Task: estimate the r²SCAN result for AsB2N in P-4m2, tetragonal (+1% biaxial (110) strain at constant perpendicular cell length).
Answer: average distance from each atom to its closest neighbor 1.796 Å, shortest As–neighbor distance in the first coordination shell 1.988 Å and largest As–ligand distance in the first coordination shell 1.988 Å

Q: What does PBE+D3 give for AlPS2Te2 in C2, monoclinic (biaxially strained by +1.5% in the (001) plane)?
A: The strain energy per atom is 0.363 meV per atom and the mean in-plane normal stress in the tension-positive convention is 0.156 GPa.

Q: What does r²SCAN give for Si5C7 in Cm (+1% biaxial strain in the (010) plane, other dimensions held)?
A: The DOS within ~0.4 eV of E_F is 0.089 states/eV per atom, the strain energy per atom is 2.675 meV per atom and the mean in-plane normal stress in the tension-positive convention is 3.872 GPa.

Q: What does SevenNet-l3i5 (machine-learned potential) give for La2YScO6 in P3m1?
A: The V/N is 14.7 Å^3/atom.

Task: estimate the PBE+D3(BJ) result for GaSe in P-6m2.
Answer: V/N 24.4 Å^3/atom
As measured, GaSe (P-6m2) has a volume of 24.14 Å³/atom (diffraction).

Q: What does r²SCAN give for Ba2TiPbO6 in P4/mmm (remark: doubtful: it includes the strain energy of another functional's geometry)?
A: The ΔE_f is -2.65 eV/atom.

Q: What does rev-vdW-DF2 give for magnesium dibromide in P-3m1, trigonal?
A: The theoretical density is 3.832 g cm⁻³, the average distance from each atom to its closest neighbor is 2.680 Å, the length of lattice vector a is 3.838 Å, the unit-cell edge length c is 6.254 Å and the mean Mg-site bond distance (CN = 6) is 2.680 Å.
Experimentally, it has a density of 3.72 g/cm³ (given as specific gravity) and a = 3.815 Å (CdI2 type).

Task: estimate the GGA-PBEsol result for ordered Si0.5Sn0.5 in Cm, monoclinic (uniaxial strain ∥ [010]: -2%).
Answer: length of lattice vector a 14.02 Å, lattice parameter b 4.111 Å, unit-cell edge length c 6.051 Å, theoretical density 4.631 g cm⁻³, average distance from each atom to its closest neighbor 2.477 Å and shortest Si–neighbor distance in the first coordination shell 2.346 Å